Task: estimate the r²SCAN result for NiFeY6(1 1 -1) in P21/m, no. 11.
Answer: surface energy per unit area 1.10 J m-2

Q: What does r²SCAN give for Ta2EuS6 in P-1, no. 2?
A: The volume per atom is 23.1 Å^3/atom.

Task: estimate the r2SCAN+U result for ZnNi2O4 in I41/amd (remark: the magnetic order is undecided).
Answer: net spin moment 0.29 μB/atom

Task: estimate the r²SCAN result for Ag3B2 in P-1.
Answer: calculated density 8.57 g/cm³, decomposition energy (negative if stable) 101 meV/atom, E_coh 4.10 eV/atom and DOS at EF 0.17 per eV per atom

Task: estimate the r²SCAN result for lead nickelate (PbNiO3) in Fd-3m, no. 227.
Answer: volume per atom 11.8 Å^3/atom

Q: What does r²SCAN give for MnCoSrN2 in Cmcm, no. 63?
A: The E_form is -0.46 eV/atom.

Task: estimate the r²SCAN result for Zr5O3 in P21, no. 4.
Answer: calculated density 6.76 g/cm³, decomposition energy (negative if stable) 35 meV/atom, E_coh 6.80 eV/atom and DOS at EF 0.25 per eV per atom

Q: What does r²SCAN give for ZrScAg3Te5 in C2/m, no. 12?
A: The net spin moment is 0.00 μB/atom.

As measured, CaC2 (P-1) has a volume of 16.32 Å³/atom (diffraction).
Task: estimate the r²SCAN result for calcium acetylide (CaC2) in P2/m, no. 10.
Answer: volume per atom 16.7 Å^3/atom

Q: What does HSE06 give for Ta2ZnYbKN5 in Cc, no. 9?
A: The theoretical bandgap energy is 1.63 eV.

Q: What does r2SCAN+rVV10 give for Ag3LaSb2 in I4/mmm, no. 139?
A: The calculated density is 8.39 g/cm³, the decomposition energy (negative if stable) is 39 meV/atom, the E_coh is 3.76 eV/atom and the DOS at EF is 0.38 per eV per atom.

Task: estimate the r2SCAN+U+rVV10 result for SnHfCoO6 in P-1, no. 2.
Answer: calculated density 7.24 g/cm³ and decomposition energy (negative if stable) 101 meV/atom